First-principles data

According to r2SCAN+rVV10, MgZr2O5 in Cmcm, No. 63 has a volume per atom of 13 Å³/atom.
According to r2SCAN, Sc4SnO8 in C2/m, No. 12 (in the Sc4GeO8 lattice) has a mean nearest-neighbour (NN) spacing of 2.003 Å and an avg. NN distance at the Sn site (6 neighbors) of 2.044 Å.
According to PBEsol, ReFeNi in P3m1, No. 156 (remark: not the ground state) has a volume per atom of 12 Å³/atom.
At the BEEF-vdW level, Hf2Nb2In in I4/mmm shows a volume per atom of 21 Å³/atom.
According to r2SCAN, NiPd5 in Cmmm, No. 65 has a ρ_calc of 11.40 g/cm³, a mean nearest-neighbour (NN) spacing of 2.688 Å, a cell parameter a of 3.852 Å, a unit-cell edge length b of 11.53 Å, a unit cell dimension c of 3.878 Å and an avg. NN distance at the Ni site (12 neighbors) of 2.706 Å.
According to PBEsol, Rb2PdAsP in P21/m (-1.2% biaxial strain in the (001) plane) has a calculated lowest direct bandgap of 0.816 eV.
At the PBEsol level, Y2Pt2Te in P-6m2, No. 187 shows an electronic density of states near the Fermi level (within about 0.2 eV) of 1.218 states/eV per atom, a direction-averaged Drude plasma frequency of 3.035 eV, a Drude plasma frequency for light polarized in the basal plane of 3.102 eV, a Drude plasma energy ħω_p along the c axis of 2.897 eV, a direction-averaged ρλ of 14.04 10⁻¹⁶ Ω m² and an in-plane ρ0 × λ (⊥ c) of 11.81 10⁻¹⁶ Ω m².
According to PBEsol, Cs2HgF5 in P4/mmm has an electronic density of states near the Fermi level (within about 0.2 eV) of 0.779 states/eV per atom, a Hill-averaged shear modulus GH of 5.59 GPa, a VRH Young's modulus of 15.08 GPa, a C11 of 24.77 GPa, a C12 of 5.07 GPa and a C13 of 14.97 GPa.
According to r2SCAN, Na2AcLuSe4 in P2/m, No. 10 has a volume per atom of 28 Å³/atom.
At the r2SCAN level, TiPtAl in P63/mmc (remark: without LO-TO splitting) shows a highest Γ-point phonon frequency of 343 cm⁻¹.
According to PBEsol+D3(BJ), CsMg4Bi3 in P4/mmm, No. 123 has a Debye temperature from elastic wave velocities of 184.0 K.
According to PBEsol, KLaS2 in R-3m, No. 166 (remark: without LO-TO splitting) has a highest Γ-point phonon frequency of 238 cm⁻¹.
At the LDA level, KLiSe in P4/nmm, No. 129 shows a bulk modulus of 32 GPa.
According to HSE06, SrO2 in C2/c (-2.25% biaxial strain in the (001) plane, other dimensions held) has a calculated lowest direct bandgap of 5.570 eV.
According to SevenNet-0 (machine-learned potential), KNbS3 in Amm2, No. 38 (remark: doubtful: it relaxed to a cell whose proportions differ from the given one's by over 8%) has a lowest ω_opt(Γ) (< 0 if imaginary) of 53.27 cm⁻¹.
At the PBEsol level, Mg3Cd4S5Se2 in R3m, No. 160 shows a polarization-averaged long-wavelength refractive index of 2.339.
At the r2SCAN level, InGa3AlSb5 in R3m shows a volume per atom of 30 Å³/atom.
According to MACE-MPA-0 (machine-learned potential), LaZnPO in R-3m, No. 166 (uniaxial ε_[11-20] = -4.5%, ε⊥ = 0) (remark: without LO-TO splitting) has a highest Γ-point phonon frequency of 396 cm⁻¹.
According to PET-MAD-S 1.6 (machine-learned potential), Cd3ZnSe3Te in P3m1, No. 156 has a lowest ω_opt(Γ) (< 0 if imaginary) of 25.46 cm⁻¹, an average κL at 300 K of 6.012 W/m·K, a phonon thermal conductivity κph in the plane normal to c at 300 K of 6.447 W/m·K, a c-axis phonon thermal conductivity κph at T = 300 K of 5.143 W/m·K and an average κL at 300 K (isotopically pure) of 6.136 W/m·K.
According to HSE06, monoclinic Ga2S3 (uniaxial ε_[010] = -1.5%, ε⊥ = 0) has a calculated energy gap of 2.9 eV. Experiment gives unstrained Ga2S3 (Cc) a band gap of 3.2 eV.
At the r2SCAN+rVV10 level, Ni2CuAl in Fm-3m shows a ΔHf of -0.4 eV per atom. Experimentally, Ni2CuAl (alloy, Pm-3m) has a formation enthalpy of -155.6 kJ/mol (high-temperature direct reaction calorimetry).
According to r2SCAN+SOC, γ′-Pt3Al ((110) plane strained biaxially by +0.8%) has an electronic density of states near the Fermi level (within about 0.2 eV) of 0.622 states/eV per atom, a ⟨vF⟩ of 3.607 10⁵ m/s, an E_strained − E_unstrained of 2.429 meV/atom and an average in-plane stress (σxx + σyy)/2 (tensile > 0) of 3.289 GPa.
According to LDA, GaSnSb in P-3m1, No. 164 has an electronic density of states near the Fermi level (within about 0.2 eV) of 0.026 states/eV per atom.
At the PET-OMat-S (machine-learned potential) level, Ag3AlGa2Se6 in P31m (remark: doubtful: the cell and its end members may not have kept one structure) shows a formation energy referenced to the P3m1 phases of AgAlSe2 and AgGaSe2 of 0.943 meV/atom.